First-principles data

[GFN1-xTB (tight binding)] willemite-II Si3N4 (I-43d): volume per atom = 10.4 Å^3/atom [expt.: Si3N4 (P63/m): volume = 10.39 Å³/atom (150 K, diffraction)]
[rigid-ion Morse (force field)] Ca2TiSiO6 (P4/mmm, No. 123): volume per atom = 10.5 Å^3/atom [expt.: Ca2TiSiO6 (Fm-3m): volume = 10.17 Å³/atom (diffraction)]
[GFN1-xTB (tight binding)] MgGa5P4 (R3m, No. 160): volume per atom = 24.7 Å^3/atom
[PBEsol] Ta3Nb3AsP5 (Cm, No. 8), -1.2% uniaxial strain parallel to [001]: volume per atom = 15.7 Å^3/atom
[PBE] B6P5N (P31m, No. 157): volume per atom = 10.7 Å^3/atom
[LDA+U] Au2ZnSnS4 (I-42m, No. 121): volume per atom = 21.4 Å^3/atom
[rev-vdW-DF2] Rb2Ca2Cl5Br (Cmmm): volume per atom = 31.7 Å^3/atom
[PBE] Pt4Co2Ge3 (Amm2), +0.5% biaxial strain in the (001) plane: volume per atom = 14.6 Å^3/atom
[PBE+U] Mg3Eu2Sb4 (Cmce, No. 64): volume per atom = 27.6 Å^3/atom
[PBE] LiBiZr2O6 (P4/mmm): volume per atom = 14.1 Å^3/atom
[PET-OMat-S (machine-learned potential)] LiAlS2 (R-3m, No. 166): volume per atom = 16.0 Å^3/atom
[PBE] ordered Cd0.5Hg0.5Se0.5Te0.5 (R3m, No. 160): volume per atom = 33.3 Å^3/atom